Crystal; Symmetry; System; Functional; Remark; Result; observed
hexagonal Ga2TeSe; No. 187; uniaxially strained by +0.8% along [1-100]; HSE06@PBE; -; calculated smallest direct gap 0.678 eV; GaTe0.5Se0.5 (alloy, monoclinic, C2/m): band gap 1.8 eV (nanostructure, photoluminescence)
SnV2S6; -; sheet, on the lattice of SnPt2S6; DFT-PBE; -; work function 6.01 eV; -
tetragonal Zr3Ti3In2C2; No. 99; -; LAK; doubtful: it includes the strain energy of another functional's geometry; formation energy -0.55 eV per atom; -
trigonal Sn2Si6CGe7; No. 156; -; PET-OMat-S (machine-learned potential); -; lowest optical phonon at the zone centre (negative if imaginary) 18.11 cm⁻¹; -
MgHgS2; P-4m2; -2.4% biaxial strain in the (001) plane; PET-MAD-S 1.6 (machine-learned potential); -; volume 24.0 Å³ per atom; -
Zr3NiSi4; Pm; -; MACE-MPA-0 (machine-learned potential); -; bulk modulus 125 GPa; -
rhombohedral GaAlO3; No. 167; -; DFT-PBEsol; -; "lattice constant a 4.946 Å; lattice constant c 13.01 Å; density 5.229 g/cm³; mean distance to the nearest neighbour 1.842 Å"; -
LuFe2Pb2; I4/mmm; -; SevenNet-0 (machine-learned potential); doubtful: it relaxed to a cell whose proportions differ from the given one's by over 8%; lowest optical phonon at the zone centre (negative if imaginary) 52.73 cm⁻¹; -
tetragonal Cs3PtF5; No. 127; -; MACE-MPA-0 (machine-learned potential); without LO-TO splitting; highest zone-center phonon frequency 518 cm⁻¹; -
tetragonal RbAgS; No. 139; -; SevenNet-0+D3(BJ) (machine-learned potential); -; "shear modulus (Hill average) 5.93 GPa; Young's modulus (Hill average) 15.11 GPa; elastic constant C11 17.65 GPa; elastic constant C12 10.99 GPa; elastic constant C13 1.24 GPa; elastic constant C33 40.27 GPa"; -
trigonal Zn2SSe; No. 156; +2% isotropic strain within the (0001) plane; DFT-PBE; -; "energy relative to the unstrained cell 6.195 meV/atom; mean in-plane stress, positive in tension 2.465 GPa"; -
Ge2MnS4; -; sheet; rev-vdW-DF2; -; net magnetic moment 0.39 μB per atom; -
ThCu2Pb2; P4/nmm; on the lattice of ThCu2Sn2; DFT (r2SCAN); -; "mean distance to the nearest neighbour 2.708 Å; mean distance from the Pb site to its first shell of neighbours 2.607 Å"; -
rhombohedral PbSnPAs; No. 160; -; RPBE+D3; -; volume 33.8 Å³ per atom; -
tetragonal SiGe5N8; No. 82; +1.5% isotropic strain within the (001) plane; DFT-PBE; -; mean electron effective mass 0.24 electron masses; -
hexagonal Ho2MnGe3; No. 191; -; DFT-PBE; 4f levels left out; calculated gap between filled and empty bands at the mesh's k-points, which can be wider than the band gap (0 if under 0.1 eV) 0.00 eV; -